Compound	Space group	System	Functional	Remark	Result	measured
Mo4ZrSTe9	Cm	-	HSE06	-	density of states N(E) averaged over approximately E_F ± 0.4 eV 0.216 states/eV per atom	-
Li2CdSiTe4	I-42m	-	PET-OMat-S (machine-learned potential)	-	minimum optical phonon frequency ω_min at the Γ point (imaginary modes negative) 42.65 cm^-1	-
Al7As3Sb4	R3	-	PBEsol	-	mean atomic volume 26.4 Å³/atom	-
La4SiGeBr4	P2/m	+1.2% shear strain between [100] and [010]	LDA	-	theoretical band gap E_g 0.18 eV	-
Zn3AuSr4	Pmm2	-3% isotropic strain within the (001) plane	PBEsol	doubtful	strain-induced change in total energy 6.684 meV/atom	-
GeS	P21/m	-	r²SCAN+rVV10	-	Voigt–Reuss–Hill shear modulus 23.80 GPa; E_VRH 55.68 GPa	-
NS2	Im-3	-	rev-vdW-DF2	-	Voigt–Reuss–Hill shear modulus 6.67 GPa; E_VRH 17.42 GPa; stiffness matrix element C11 25.38 GPa; stiffness matrix element C12 9.60 GPa; stiffness matrix element C44 5.97 GPa	-
C12H11Cl3CoN6	P-1	at p = 1 GPa	rVV10	-	mean atomic volume 11.0 Å³/atom	C12H11Cl3CoN6 (P-1) at ambient pressure: volume = 11.87 Å³/atom (100 K, diffraction)